DFT results

## seligmannite PbCuAsS3
AM05 results
lattice constant a: 7.593 Å
lattice constant b: 8.035 Å
lattice constant c: 8.839 Å
expt.: a = 7.636, b = 8.081, c = 8.747 Å (diffraction, on the paper's own axes)

## Pb2O3 (dilead trioxide) (P2_1/c)
DFT-PBEsol results
lattice constant a: 7.570 Å
lattice constant b: 5.674 Å
lattice constant c: 7.820 Å
cell angle β: 112.89 degrees